With HSE06 hybrid DFT, we obtain for tetragonal S1 Sb1 U1 in No. 139 a theoretical bandgap of 0.00 eV. With r2SCAN meta-GGA, we obtain for orthorhombic Ga3 Nb2 Ti1 in No. 65 a ρ_calc of 7.657 g/cm3, an average distance from each atom to its closest neighbor of 2.789 Å, an a-axis lattice constant of 3.955 Å, a unit-cell edge length b of 11.91 Å, a lattice parameter c of 4.078 Å and an avg. NN distance at the Nb site (12 neighbors) of 2.834 Å. With DFT (PBEsol), we obtain for trigonal Bi1 In5 Ni2 Pd2 in No. 156 a volume of 19.3 Å^3/atom. Calculations on tetragonal O (oxygen) in No. 136 (P = 3 GPa) with ωB97X yield a theoretical bandgap of 8.42 eV. Calculations on Mg2AsP7 in P1 (-3% uniaxial strain along [001], other dimensions held) with B3LYP yield a theoretical smallest direct gap of 1.656 eV. Calculations on orthorhombic Ba2 Bi1 Hg1 Sb1 in No. 36 (+1.5% (001) biaxial strain, out-of-plane dimension fixed) with N12 yield a theoretical bandgap of 0.00 eV. When unstrained SiP2O7 (P21/c) is measured, the volume is 11.01 Å³/atom (diffraction). Calculations on hexagonal SiP₂O₇ (silicon diphosphate) in No. 176 ((0001) biaxial strain, ε = +1%) with MACE-MPA-0 (machine-learned potential) yield a volume of 12.2 Å^3/atom. Calculations on orthorhombic As1 Te1 in No. 63 with r2SCAN+rVV10 yield a volume of 26.5 Å^3/atom. With r2SCAN meta-GGA, we obtain for monoclinic Bi1 Cs4 O5 Sb1 in No. 8 an a-axis lattice constant of 10.71 Å, a unit-cell edge length b of 7.013 Å, a lattice parameter c of 8.269 Å, a ρ_calc of 5.106 g/cm3, an average distance from each atom to its closest neighbor of 2.361 Å and a β (conventional cell) of 99.26 degrees. Calculations on trigonal MgTe (magnesium telluride) in No. 164 with DFT-LDA yield a directionally averaged hole effective mass (harmonic mean) of 0.358 m_0, a Hill shear modulus of 9.26 GPa, a Hill-averaged Young's modulus of 25.17 GPa, a c11 of 51.12 GPa and a c12 of 32.18 GPa. With r2SCAN meta-GGA, we obtain for cubic Ge1 Mg6 O8 in No. 225 ((001) biaxial strain, ε = -1.6%) a theoretical smallest direct gap of 5.246 eV. With EAM (force field), we obtain for monoclinic Co1 Fe3 Pd2 in No. 12 a volume of 12.8 Å^3/atom. With r2SCAN meta-GGA, we obtain for MnIrZn4 in C2/m (+1.5% uniaxial strain along [100]) a volume of 13.8 Å^3/atom. With HSE06+D3(BJ), we obtain for C10H4Br2N4S4 in P21/c (at 2 GPa) a lowest optical phonon frequency at Γ (imaginary shown as negative) of 38.34 1/cm. With HSE06 hybrid DFT, we obtain for rhombohedral Al5 In2 P5 Sb2 in No. 160 (-3% uniaxial strain parallel to [112̄0]) a mean ε_trans of 0.729 %. Calculations on rhombohedral Se3 Y8 in No. 166 with N12 yield an electronic density of states near the Fermi level (within about 0.4 eV) of 1.097 states/eV per atom. Calculations on ScAuGa in P-6m2 with r2SCAN meta-GGA yield an electronic density of states near the Fermi level (within about 0.2 eV) of 0.514 states/eV per atom and a mean Fermi velocity ⟨vF⟩ of 5.217 10⁵ m/s. Calculations on NiPtBi3 in P21/m with r2SCAN meta-GGA yield a minimum first-shell distance around Ni of 2.586 Å and a distance from Ni to its farthest first-shell neighbor of 2.876 Å. Calculations on monoclinic Cd2 Pb4 Se3 Te3 in No. 8 with r2SCAN meta-GGA (remark: doubtful) yield a CBM effective mass of 0.21 m_0. With DFT (PBEsol), we obtain for BaMg2GaO4F in I4/mcm a volume of 11.7 Å^3/atom. With WC, we obtain for tetragonal Au2 Ba1 Mg2 in No. 139 (+1.5% uniaxial strain parallel to [001]) an electronic density of states near the Fermi level (within about 0.2 eV) of 0.458 states/eV per atom. With DFT (PBEsol), we obtain for InGaF6 in R-3 (remark: doubtful) a directionally averaged hole effective mass (harmonic mean) of 3.318 m_0. Calculations on cubic Cu1 Ge1 Pd2 in No. 225 with BEEF-vdW yield an incompressibility of 131 GPa. Calculations on tetragonal La₃Ni₂O₆ (La-326) in No. 139 (P = 4 GPa) with PBEsol+DMFT yield a largest paramagnetic-state d-shell local moment at long times of 1.341 μ_B and a max. instantaneous d moment of 1.578 μ_B.